DFT results

BeZnTe2 (Pmn21) (under uniaxial strain of -1.2% in the [001] direction) was studied in WC, where its calculated smallest direct gap equals 2.057 eV.

Y3GaAlN5 (I4mm) was studied in HSE, where its calculated smallest direct gap equals 1.047 eV and its m_h* (harmonic average over directions) equals 0.444 m_0.

Within HSE, ZnSnAs2 (P-4m2) is found to have a calculated smallest direct gap of 0.435 eV and a relative energy E_rel (reference: I-42d structure) of 5.45 meV atom⁻¹. As measured, ZnSnAs2 (I-42d) has a band gap of 0.67 eV.

Within HSE06+D3(BJ), BSF (R3m) is found to have a calculated smallest direct gap of 5.898 eV.

Within LDA, CsK2AsO4 (I-42m) (pressurized to 2.5 GPa) is found to have a calculated smallest direct gap of 3.929 eV.

Within DD-RSH-CAM, Ga2AlSb3 (C2221) is found to have a calculated smallest direct gap of 1.092 eV.

Within r²SCAN, Ca4N2ClI (P-6m2) is found to have a calculated smallest direct gap of 2.858 eV.

Within N12, K4Cu4SeS3 (Imm2) (-2.4% biaxial strain parallel to (010)) is found to have a calculated smallest direct gap of 0.571 eV.

Within r2SCAN+D4, In3Al2As5 (I-4m2) (lattice fixed to that of In3Al2P5) is found to have a calculated smallest direct gap of 1.333 eV.

Within SCAN+rVV10, B3 LiCl is found to have a calculated smallest direct gap of 6.773 eV. Experimentally, LiCl (Fm-3m) has a band gap of 9.4 eV.

Within HSE, CrN2 (P63/mmc) is found to have a calculated smallest direct gap of 0.788 eV.

Within HSE, Na3In2GaO6 (C2/m) is found to have a calculated smallest direct gap of 3.868 eV.

Within ωB97X, SrSc2HfO6 (P-3m1) is found to have a calculated smallest direct gap of 9.998 eV.

Within DD-r2SCANH, Cs3FBr2 (P-3m1) is found to have a calculated smallest direct gap of 7.426 eV.

Within HSE, Ba2ZnH6 (P-3m1) (+1.2% biaxial strain parallel to (0001)) is found to have a calculated smallest direct gap of 2.586 eV.

InAl3Sb2As2 (R3m) was studied in HSE, where its calculated smallest direct gap equals 0.917 eV and its m_h* (harmonic average over directions) equals 0.182 m_0.

GaTaO4 (C2/m) was studied in DD-PBE0, where its calculated smallest direct gap equals 6.883 eV.

Sr2YAgSe4 (P2/m) (pressurized to 4 GPa) was studied in GGA-PBEsol, where its calculated smallest direct gap equals 0.939 eV.

CsLaS2O8 (P-3m1) was studied in HSE, where its calculated smallest direct gap equals 6.877 eV.

CaMg2Ga2N4 (Cm) was studied in evGW0@r2SCAN, where its calculated smallest direct gap equals 3.001 eV.

Within HSE, LaCu2InO4 (P-3m1) (-1.5% biaxial strain parallel to (0001)) is found to have a calculated smallest direct gap of 2.541 eV, a strain energy of 3.907 meV atom⁻¹ and a mean in-plane normal stress in the tension-positive convention of -2.643 GPa.

ZnAs (Pbca) (pressurized to 12 GPa) was studied in HSE (remark: doubtful), where its calculated smallest direct gap equals 1.824 eV.

Within DD-r2SCANH, TiPtO4 (I41md) is found to have a calculated smallest direct gap of 2.170 eV.

Within HSE, Mg2PN3 (Cmc21) is found to have a calculated smallest direct gap of 5.827 eV.

LiSrSb (P4/nmm) was studied in HISS+SOC, where its calculated smallest direct gap equals 1.266 eV, its m_h* (harmonic average over directions) equals 0.264 m_0, its isotropic shear modulus μ (Hill approximation) equals 26.24 GPa, its E_VRH equals 63.27 GPa, its single-crystal elastic constant C11 equals 78.55 GPa and its single-crystal elastic constant C12 equals 13.60 GPa.

KHS (P21/m) (+1.2% biaxial strain parallel to (001)) was studied in Hartree-Fock, where its calculated smallest direct gap equals 10.79 eV.

CsRbH2S2 (Pm) (+1.5% biaxial strain parallel to (100)) was studied in GGA-PBEsol, where its calculated smallest direct gap equals 2.991 eV.

Within HSE, InAs (P42/mnm) is found to have a calculated smallest direct gap of 0.554 eV. Experiment gives InAs (zincblende, F-43m) a band gap of 0.35 eV (300 K).

Within r²SCAN, SrCa5S6 (C2/m) is found to have a calculated smallest direct gap of 3.399 eV.

Within B1WC, delafossite AgAlO2 (R-3m) (+2.4% biaxial strain parallel to (10-10)) is found to have a calculated smallest direct gap of 4.127 eV, a strain energy of 15.95 meV atom⁻¹ and a mean in-plane normal stress in the tension-positive convention of 9.724 GPa.

Fr2NbSeCl5 (I4mm) (under uniaxial strain of +1.5% in the [001] direction) was studied in r2SCAN+SOC, where its calculated smallest direct gap equals 1.933 eV.

Within PBEsol+D3(BJ), Al2PbBr6 (R3) (lattice fixed to that of Ga2PbBr6) is found to have a calculated smallest direct gap of 2.451 eV.